First-principles data

| Formula | Space group | System | lab value | Functional | Remark | Result |
|---|---|---|---|---|---|---|
| orthorhombic AlCoPtTi | Pmmm | - | - | DFT-PBEsol | - | density of states N(E) averaged over approximately EF ± 0.2 eV 0.837 states/eV per atom; average Fermi velocity 2.740 10⁵ m/s |
| tetragonal O3SrZr | P4mm | - | O3SrZr (Pnma): formation enthalpy = -1767.3 kJ/mol, or -3.6634 eV/atom (298 K) | rVV10 | doubtful: it includes the strain energy of another functional's geometry | E_form -3.50 eV atom⁻¹ |
| rhombohedral AgAsClCo | R3m | - | - | DFT-PBEsol | - | electron effective mass m* 0.52 m_e |
| trigonal Bi2CaMg2 | P-3m1 | -4.5% strain applied along the [11-20] axis | - | DFT-PBEsol | - | energy relative to the unstrained structure 11.83 meV/atom; uniaxial stress (tension positive) -2.765 GPa |
| tetragonal ordered BaZr0.5Ti0.5O3 | P4mm | under uniaxial strain of +2% in the [100] direction, other dimensions fixed | - | rigid-ion Morse (force field) | without LO-TO splitting | highest-frequency Γ mode without LO–TO splitting 851 cm⁻¹ |
| orthorhombic MgN2Si | Pna2_1 | under biaxial strain of -1.2% in the (010) plane | MgN2Si (Pna21): smallest direct gap = 6.35 eV (film, optical transmittance) | PBE0@PBE | - | computed smallest valence-to-conduction band gap at the same k-point 6.700 eV |
| orthorhombic CCu3Se | Pmmm | +1% strain applied along the [100] axis | - | DFT-PBE | - | average volume per atom 14.0 A^3/atom |
| trigonal ordered Ga0.5Al0.5N | P3m1 | under biaxial strain of +2% in the (0001) plane | - | PET-MAD-S 1.6 (machine-learned potential) | - | average volume per atom 11.2 A^3/atom |
| monoclinic Al4HfNa | Pm | - | - | DFT-PBEsol | - | density of states N(E) averaged over approximately EF ± 0.2 eV 0.503 states/eV per atom |
| TaMo2 | I4/mmm | - | - | DFT-PBEsol | - | density ρ 12.88 g/cm3; mean nearest-neighbour (NN) spacing 2.730 Å; a 3.170 Å; c 9.569 Å; mean bond length between the Mo site and its 8 nearest neighbours 2.741 Å |
| delafossite CoO2Pt | - | external pressure of 1.5 GPa | - | DFT-PBEsol | doubtful | density of states N(E) averaged over approximately EF ± 0.2 eV 0.190 states/eV per atom; unscreened plasma frequency along c 0.216 eV; ρ × λ parallel to the c axis 6071 10⁻¹⁶ Ω m² |
| orthorhombic CoFe2Ga9Tm2 | Cmcm | - | - | DFT-PBE | - | average volume per atom 15.8 A^3/atom |
| rhombohedral InLiTe2 | R-3m | - | - | DFT-PBEsol | - | c33 45.48 GPa; c44 21.16 GPa; Poisson's ratio from the Hill-averaged bulk and shear moduli 0.252; polycrystalline longitudinal elastic wave velocity vl 3.224 km s⁻¹; polycrystalline transverse sound velocity 1.856 km s⁻¹; elastic Debye temperature θD 206.4 K |
| tetragonal MgO2Sn | P4mm | - | - | vdW-DF-cx | - | computed smallest valence-to-conduction band gap at the same k-point 1.846 eV |
| cubic NV | Fm-3m | external pressure of 9 GPa | NV (Fm-3m): C12 = 135 GPa (film, line-focus acoustic microscopy), C44 = 133 GPa (film, line-focus acoustic microscopy), Poisson's ratio = 0.256 (film, VRH average of measured elastic constants); NV (NaCl type, Fm-3m) at ambient pressure: shear modulus = 142 GPa, Young's modulus = 357 GPa; NV (cubic, Fm-3m): C11 = 537 GPa (epitaxial single-crystal film on MgO(001), 2.6 um thick, SAW velocity directional variation) | GFN1-xTB (tight binding) | - | polycrystalline shear modulus in the Voigt-Reuss-Hill approximation 52.03 GPa; aggregate Young's modulus Y (VRH) 142.7 GPa; c11 264.6 GPa; c12 144.2 GPa; c44 47.17 GPa; Poisson's ratio from the Hill-averaged bulk and shear moduli 0.371 |
| YLuAl2O6 | P-3m1 | - | - | revPBE | - | electron effective mass m* 0.40 m_e |
| MgZnAl4O8 | F-43m | +1.2% biaxial strain in the (001) plane | - | DFT-PBEsol | - | energy relative to the unstrained structure 2.176 meV/atom; average in-plane stress (tensile positive) 3.103 GPa |
| cubic ordered Ni2Si0.5Ge0.5O4 | F-43m | under biaxial strain of -4.5% in the (001) plane | - | mBJ | - | computed VBM–CBM gap 3.78 eV |
| BeY2As2Te | P-6m2 | - | - | SevenNet-l3i5 (machine-learned potential) | - | lowest optical-branch frequency at the BZ center (negative for an imaginary mode) 42.49 cm⁻¹ |
| Sc2AlN3 | C2/m | C2/m order with 39% unlike pairs | - | DFT-PBE | doubtful: it includes the strain energy of another functional's geometry | E_form -1.59 eV atom⁻¹ |
| tetragonal BaMoSb2 | I4/mmm | - | - | DFT (LDA) | doubtful: it includes the strain energy of another functional's geometry | E_form -0.40 eV atom⁻¹ |
| trigonal HgMg2S2Se | P3m1 | - | - | PET-OMat-S (machine-learned potential) | without LO-TO splitting | highest-frequency Γ mode without LO–TO splitting 352 cm⁻¹ |
| monoclinic PtS4Zr | P2/m | under biaxial strain of -0.75% in the (100) plane | - | r2SCAN+D3(BJ) | - | longest S–X distance (X = first-shell neighbor) 2.550 Å; perpendicular strain ε⊥ along the (100) normal 0.626 % |
| orthorhombic Au3In5SbSn3 | Amm2 | under biaxial strain of -1.5% in the (001) plane | - | DFT-PBEsol | - | a 4.570 Å; b 9.619 Å; c 13.83 Å; density ρ 8.977 g/cm3; mean nearest-neighbour (NN) spacing 2.844 Å; shortest Sb–neighbor distance in the first coordination shell 3.061 Å |